Simulation summary

trigonal HfW2Mo3N6 (P-3m1, No. 164), P = 8 GPa by DFT (PBEsol) => dilatation ΔV/V -2.075 %
trigonal WSeTe (P3m1, No. 156), (0001) biaxial strain, ε_∥ = -3.6%, ε_⊥ = 0 by HSE06@PBE => computed E_gap 0.73 eV
SrHfO3 (Cmcm) by DFT (PBEsol) => energy per atom referenced to the P4/mbm structure -8.75 meV per atom
HfZr2TiO8 (I-42m) by MACE-MPA-0 (machine-learned potential) => formation energy from the elements -3.47 eV per atom
rhombohedral ordered Hg0.5Zn0.5Se0.5Te0.5 (R3m, No. 160) by hybrid DFT (HSE06) => computed E_gap 0.51 eV
B5N3As2 (Imm2) by PET-OMat-S (machine-learned potential) => Voigt–Reuss–Hill shear modulus 163.8 GPa, Hill-averaged Young's modulus 384.8 GPa, Poisson's ratio (Voigt–Reuss–Hill average) 0.175, longitudinal wave velocity of the polycrystalline aggregate 9.431 km/s, aggregate shear-wave velocity V_S 5.921 km/s, Debye temperature from elastic constants 942.2 K
Mo3CrN4 (C2/m), at 10 GPa by HSEsol => computed E_gap 0.00 eV
tetragonal K2MgH4 (I4/mmm, No. 139), +3.6% (001) biaxial strain by DFT (r2SCAN) => mean atomic volume 16.4 Å³/atom; vs experiment: unstrained K2MgH4 (I4/mmm): volume 15.82 Å³/atom (diffraction)
monoclinic K2AuF4 (C2/m, No. 12) by SevenNet-l3i5 (machine-learned potential) => mean atomic volume 18.5 Å³/atom
hexagonal WMo2N3 (P6_3/mmc, No. 194), P = 7.5 GPa by DFT (r2SCAN) => mean atomic volume 9.9 Å³/atom
trigonal SrAl2Si2 (P-3m1, No. 164), P = 6 GPa by LAK => electronic density of states near the Fermi level (within about 0.2 eV) 0.055 states/eV per atom
tetragonal ordered GeS0.5Te0.5 (P4/mmm, No. 123) by DFT (PBE) => mean atomic volume 23.8 Å³/atom
rhombohedral ReSTe (R3m, No. 160) by PBE+D3(BJ) => electronic density of states near the Fermi level (within about 0.2 eV) 0.750 states/eV per atom, average v_F 3.196 10⁵ m/s
tetragonal PbSrZr2O6 (P4/mmm, No. 123) by DFT (PBE) (remark: doubtful) => hole conductivity effective mass (directional harmonic mean) 1.845 m0
Hf3W5N8 (Pmm2) by DFT (PBEsol) => formation energy from the elements -0.83 eV per atom
Mg3Zn5O8 (Pm) by PW91 => computed E_gap 1.52 eV
rhombohedral Pb4GeSeTe4 (R3m, No. 160), -0.8% (0001) biaxial strain by DFT (PBEsol) => unit-cell parameter a 4.384 angstrom, length of lattice vector c 55.15 angstrom, mass per unit volume 8.091 g/cm3, mean nearest-neighbour distance 3.067 angstrom, shortest bond length from Se to its first coordination sphere 2.938 angstrom, largest Se–ligand distance in the first coordination shell 3.000 angstrom
rhombohedral KBiO2 (R-3m, No. 166) by rev-vdW-DF2 => mean atomic volume 17.5 Å³/atom; vs experiment: KBiO2 (C2/c): volume 18.92 Å³/atom (diffraction)
orthorhombic LaNiHgSi (Cmmm, No. 65), -1% (001) biaxial strain by DFT (PBE) => electronic density of states near the Fermi level (within about 0.2 eV) 0.669 states/eV per atom, strain energy per atom 2.007 meV per atom, mean in-plane normal stress in the tension-positive convention -1.599 GPa
Au2BiSbS4 (Cc) by DFT (PBEsol) => computed E_gap 1.21 eV
rhombohedral ordered CdSe0.5Te0.5 (R-3m, No. 166) by DFT (LDA) => electronic density of states near the Fermi level (within about 0.2 eV) 0.329 states/eV per atom, average v_F 5.011 10⁵ m/s
γ-TiH (P4_2/mmc, No. 131), (001) biaxial strain, ε_∥ = +3%, ε_⊥ = 0 by PW91 => electronic density of states near the Fermi level (within about 0.2 eV) 0.629 states/eV per atom, average v_F 2.361 10⁵ m/s, strain energy per atom 15.60 meV per atom, mean in-plane normal stress in the tension-positive convention 7.374 GPa
trigonal GeSiCSn (P3m1, No. 156) by DFT (LDA) => electronic density of states near the Fermi level (within about 0.2 eV) 0.215 states/eV per atom
trigonal TiMoN2 (P-3m1, No. 164) by DFT (PBE) => mean atomic volume 9.9 Å³/atom
orthorhombic AuAsSn2O6 (Pmm2, No. 25) by MACE-MPA-0 (machine-learned potential) => formation energy from the elements -1.10 eV per atom
hcp Re by DFT (PBE) (remark: without LO-TO splitting) => ω_max(Γ) 114 cm-1
tetragonal KBiGe2O6 (I-42m, No. 121) by DFT (r2SCAN) => computed E_gap 1.69 eV
monoclinic Ba5FeAl8 (C2/m, No. 12) by DFT (PBE) => maximum atom-resolved spin moment 2.510 μ_B
trigonal AlB2N2P (P3m1, No. 156) by MACE-MPA-0 (machine-learned potential) => formation energy from the elements -0.62 eV per atom
monoclinic ZrSe2 (P2_1/c, No. 14) by PET-OMAD-S (machine-learned potential) => mean atomic volume 22.4 Å³/atom
tetragonal ordered In0.5Al0.5Sb (P-4m2, No. 115), +0.5% (001) biaxial strain by DFT (PBEsol) => strain component in the direction normal to (001) -0.529 %
ordered In0.5Ga0.5S, two-dimensional (2D) nanosheet by DFT (PBE) => electron affinity (EA) 4.46 eV